Simulation summary

formula & symmetry & system & method & remark & result & lab value \\
\hline
Ge$_2$SiN$_4$ & Cc & neutral N self-interstitial, 28-atom cell & DFT-PBEsol & - & largest displacement of a host atom 0.898 angstrom & - \\
Fe$_3$CoPdNi & Amm2 & (010) face, 7.4 Å film & DFT-PBEsol & - & magnetization M 1.87 μB/atom & - \\
PbBr$_2$ & R$\bar{3}$m & - & HSE06@PBE & - & calculated band-gap energy 3.35 eV & PbBr2 (Pnma): band gap 4.1 eV (8 K, two-photon excitation spectroscopy) \\
Sb$_2$Se$_2$Te & - & sheet, under +1.5% of biaxial strain in its plane & HSE03 & doubtful & electron affinity 4.54 eV & - \\
CrCS & Pmn2$_1$ & (100) face, 5.8 Å film & DFT (LDA) & doubtful: the cells may differ in a second way, such as a distortion that only some of them made, so their differences needn't come from the stated change & DOS within ~0.2 eV of E$_F$ 0.383 states/eV per atom; spin polarization near E$_F$ 31.83 %; largest single-site spin moment (m$_{max}$) 1.540 Bohr magnetons & - \\
FeCoO$_4$ & P2/m & sheet, 2 layers & PBE+D3(BJ) & - & average nearest-neighbour interatomic distance 1.883 angstrom; vertical height h between the lowest and highest atoms 6.553 angstrom; mean interlayer spacing ⟨d⟩ 4.601 angstrom & - \\
TiMoN$_2$ & P3m1 & vanadium substituting for Mo (site 2 of 2), 1 in 8 & LAK & doubtful: it includes the strain energy of another functional's geometry & substitution energy E$_{sub}$ -1.20 eV & - \\
PtCu$_4$ & R$\bar{3}$m & - & MEAM (force field) & without LO-TO splitting & top zone-centre optical mode 210 cm-1 & - \\
LiAl & I4$_1$/amd & Au substituting for Li, under -0.75% of biaxial strain in the (001) plane, 1 in 16 & PET-OMat-S (machine-learned potential) & - & substitution energy E$_{sub}$ -0.32 eV & - \\
La$_2$Y$_2$ScAl$_3$O$_{12}$ & P$\bar{4}$ & - & DFT-PBEsol & doubtful: the cell and its end members may not have kept one structure & mixing enthalpy with respect to I$\bar{4}$2m LaYAl$_2$O$_6$ and I$\bar{4}$2m LaYSc$_2$O$_6$ 7.734 meV per atom & - \\
rock-salt TiC & Fm-3m & (001) surface, 13.0 Å film & DFT-PBEsol & - & DOS within ~0.2 eV of E$_F$ 0.147 states/eV per atom & - \\
G-phase Mn$_6$Ni$_{16}$Ge$_7$ & - & Pb substituting for Ge (site 1 of 2), 1 in 7 & vdW-DF2 & - & DOS within ~0.4 eV of E$_F$ 0.654 states/eV per atom; total spin magnetic moment of the cell 23.72 Bohr magnetons; largest single-site spin moment (m$_{max}$) 3.735 Bohr magnetons & - \\
SnSi5C6 & Cm & - & HSE06@PBE & - & calculated maximum gap around the Fermi energy 1.766 eV; calculated HOMO-LUMO gap 1.766 eV & - \\
GaAlAsSb & P3m1 & (11$\bar{2}$0) face, 6.3 Å film & HSE06@PBE & - & calculated band-gap energy 1.02 eV & - \\
Bi2BrI5 & Cm & neutral Br interstitial, 24-atom cell & r2SCAN+D3(BJ) & - & calculated maximum gap around the Fermi energy 1.119 eV; calculated HOMO-LUMO gap 0.000 eV & - \\
AlCu & R$\bar{3}$m & - & EAM (force field) & - & V/N 13.4 Å^3/atom & AlCu (C2/m): volume 14.03 Å³/atom (diffraction) \\
SnSiO4 & P2 & - & DFT-PBE & doubtful & hole effective mass (harmonic mean over directions) 5.411 m_0 & - \\
RuPt & P$\bar{6}$m2 & (11$\bar{2}$0) face, 5.5 Å film & DFT-PBEsol & - & work function 5.02 eV & - \\
NbW6 & C2/m & - & DFT-PBE & - & DOS within ~0.2 eV of E$_F$ 0.380 states/eV per atom & - \\
Pb$_2$SSe & R$\bar{3}$m & neutral Pb-on-Se antisite defect, 28-atom cell, from the pure elements & DFT (LDA) & - & defect formation energy 2.63 eV & - \\
BaSeS3 & P21/m & (100) surface, 16.3 Å film & DFT-PBEsol & - & ionization energy 4.78 eV & - \\
CrSiTe$_3$ & R$\bar{3}$ & sheet, 1 layer & DFT-PBE & - & electron affinity 4.43 eV & - \\
PtPdSi2 & P21/m & (001) surface, 18.2 Å film & DFT-r2SCAN & doubtful: it includes the strain energy of another functional's geometry & surface energy σ 1.70 J/m^2 & - \\
Zr2Ag & I4/mmm & (001) surface, 11.9 Å film & PET-MAD-S 1.6 (machine-learned potential) & - & surface energy σ 2.53 J/m^2 & - \\